Simulation summary

PBE+D3(BJ) predicts that HfSn2Se6 in C2/m has an E_f of -0.6 eV/atom.
PBE+D3(BJ) gives a substitutional Ti impurity at the Sb site (TiSb) in tetradymite-type Sb2SeTe2 (7.14% Ti-doped) a length of lattice vector a of 4.185 angstrom, a c lattice constant of 29.28 angstrom, an average distance from the dopant site to its 6 nearest neighbors of 2.735 angstrom and a change in cell volume per atom of -0.367 %.
LDA predicts that monoclinic ordered AlAs0.5P0.5 in P2_1/m has an E_f of -0.3 eV/atom.
HSE06@PBE predicts that Ga5P2As3 in Imm2 has a calculated band gap of 1.8 eV. Measurements on GaAs0.6P0.4 (alloy, F-43m) find a band gap of 1.91 eV (300 K).
GGA-PBEsol predicts that the (110) surface of TiTaRu2 in Fm-3m (8.8 Å film) (remark: doubtful: it includes the strain energy of another functional's geometry) has a γ_surf of 2.5 J/m².
PBE+D3(BJ) gives a substitutional Te impurity at the S site (TeS) (site 5 of 5) in trigonal Hf3 S5 Se1 in P3m1 (on 1 of 20 sublattice sites) a ΔE_sub of 1.5 eV.
PBE+D3(BJ) predicts that monoclinic Pb2 S3 Se3 Sn2 in C2/m has a length of lattice vector a of 17.79 angstrom, a b lattice parameter of 4.006 angstrom, a c lattice constant of 7.019 angstrom, a theoretical density of 6.566 g/cm³, a mean nearest-neighbour (NN) spacing of 2.701 angstrom and a cell angle beta (conventional cell) of 95.22 degrees.
LDA predicts that a slab cut parallel to the (001) plane of Gd1 N1 (approximately 12 Å thick) has a density of electronic states g(E) within roughly 0.2 eV on either side of the Fermi level of 0.030 states/eV per atom, a spin polarisation near the Fermi level of 47.68 % and a maximum local spin moment of 6.810 μB.